Computed values

At the r²SCAN level, Cs2RbTlPd2S4 [Cm] (+1.12% shear strain between [001] and [010]) shows an elastic strain energy of 0.250 meV atom⁻¹ and a τ of 0.253 GPa.
According to SCAN+rVV10, black P (ε_[100] = -2.25%, uniaxial) has an elastic strain energy of 6.404 meV atom⁻¹ and an applied uniaxial stress (σ > 0 for tension) of -4.678 GPa.
At the LDA level, PtNi2Co3 [P4/mmm] shows a net magnetic moment μ of 1.11 μB/atom.
At the HSE06+D3(BJ) level, OsOCl2 [Immm] shows an E_f of -0.68 eV atom⁻¹.
According to PBEsol, ZrIr2Zn [Fm-3m] has an electron-phonon coupling parameter of 0.051 and a mean free path le of conduction electrons at 300 K of 53.64 nm.
According to r²SCAN, Hf2ZrN4 [C2/m] (remark: doubtful: two programs disagree under PBEsol) has a static εr of 46.0.
According to vdW-DF-C09, InGaZnO4 [R3m] (biaxially strained by +2% in the (0001) plane) has a theoretical energy gap of 1.04 eV. As measured, unstrained InGaZnO4 (R-3m) has a band gap of 3.5 eV (single crystal).
According to SevenNet-l3i5 (machine-learned potential), Fe2RuAl3 [P4/mmm] (remark: without LO-TO splitting) has a highest-frequency Γ mode without LO–TO splitting of 349 cm^-1.
According to PET-MAD-S 1.6 (machine-learned potential), Pb2CdSn2S5 [R-3m] ((0001) in-plane biaxial strain of +1.5%, no out-of-plane cell relaxation) has a lowest optical phonon frequency at Γ (imaginary shown as negative) of -35.30 cm^-1.
At the PBEsol level, Ta4W5 [P-3m1] shows a lowest optical phonon frequency at Γ (imaginary shown as negative) of 105.4 cm^-1.
According to N12, Ga6N5As [P31m] has a directionally averaged hole effective mass (harmonic mean) of 0.399 mₑ.
At the LDA level, HfZr2S3Te3 [Cm] (remark: doubtful: it includes the strain energy of another functional's geometry) shows an E_f of -1.25 eV atom⁻¹.
At the r²SCAN level, ordered SrSe2.5S0.5 [P1] (remark: doubtful) shows a mean electronic dielectric constant ε∞ of 6.633 and a polarization-averaged long-wavelength refractive index of 2.575.
According to PBEsol, PdPt2Bi2 [R-3m] ((0001) in-plane biaxial strain of +2%, no out-of-plane cell relaxation) has a D(E) averaged from about 0.2 eV below to about 0.2 eV above EF of 0.451 states/eV per atom, an elastic strain energy of 13.97 meV atom⁻¹ and an average in-plane stress (tensile positive) of 5.050 GPa.
At the LDA level, LuPtSi [Pnma] shows a D(E) averaged from about 0.4 eV below to about 0.4 eV above EF of 0.387 states/eV per atom.
At the HSE06 level, Ag2ZnZrTe4 [I-4] shows a theoretical energy gap of 1.46 eV.
At the r²SCAN level, ordered Ca0.25Sr0.75S [P4/mmm] (biaxially strained by +3% in the (100) plane) shows a static εr of 13.0.
According to r²SCAN, L12 CrCo3 [Pm-3m] has a D(E) averaged from about 0.2 eV below to about 0.2 eV above EF of 1.097 states/eV per atom, a Fermi-surface average of vF of 2.919 10⁵ m/s, a spin polarization around the Fermi energy of -30.28 % and a highest spin moment of any atom of 1.379 Bohr magnetons.
According to SevenNet-0 (machine-learned potential), In7PSb6 [I-4m2] has a bulk modulus K of 39 GPa.
At the WC level, MgLi2SnTe4 [I-4] (under 2 GPa) (remark: without LO-TO splitting) shows a highest-frequency Γ mode without LO–TO splitting of 387 cm^-1.
According to vdW-DF-cx, GeF4 [I-43m] (under 2 GPa) has a cell volume per atom of 14.6 Å3/atom. Measurements on GeF4 (I-43m) at ambient pressure find a volume of 16.50 Å³/atom (diffraction).
According to evGW0@r²SCAN, ferroelectric LiTaO3 [R3c] (biaxially strained by -1.6% in the (10-10) plane) has a theoretical Eg (direct) of 5.976 eV. Measurements on unstrained LiTaO3 (R3c) find a smallest direct gap of 4.9 eV (298 K).
At the PET-MAD-S 1.6 (machine-learned potential) level, MgZn2Cd3Se3Te3 [Cm] shows a bulk modulus K of 43 GPa.
According to LDA, Sr2AgGa [Fm-3m] has a lowest optical phonon frequency at Γ (imaginary shown as negative) of 64.65 cm^-1.
According to r²SCAN, SiO2 [P21/c] has a minimum first-shell distance around Si of 1.609 angstrom and a d_max from Si to its first coordination shell of 1.614 angstrom.
According to LDA, Ba2CaPbTe4 [P2/m] has an E_f of -1.38 eV atom⁻¹.
According to PET-OMat-S (machine-learned potential), δ′-Ti2N [I41/amd] (biaxially strained by -1% in the (001) plane) has a cell volume per atom of 12.6 Å3/atom. Measurements on unstrained Ti2N (I41/amd) find a volume of 12.58 Å³/atom (diffraction).
At the r²SCAN level, CaO [Pm-3m] shows a mean electronic dielectric constant ε∞ of 4.131, a polarization-averaged long-wavelength refractive index of 2.033 and an optical birefringence (extraordinary minus ordinary) of 0.000. Measurements on CaO (lime, cubic, Fm-3m) find a refractive index of 1.837 (at 589 nm). Measurements on CaO (rock salt, Fm-3m) find an electronic permittivity of 3.4.
According to PET-MAD-S 1.6 (machine-learned potential), Ag2CdSnTe3Se [Cm] has a cell volume per atom of 32.4 Å3/atom.
According to r²SCAN, ordered Si0.75Ge0.25O2 [Pmmm] has a cell volume per atom of 8.2 Å3/atom.
At the PBEsol level, Cd2ZnO3 [Cc] (under 10 GPa) (remark: without LO-TO splitting) shows a highest-frequency Γ mode without LO–TO splitting of 482 cm^-1.
At the PBEsol level, WPtNi2 [I-4m2] shows a bulk modulus K of 292 GPa.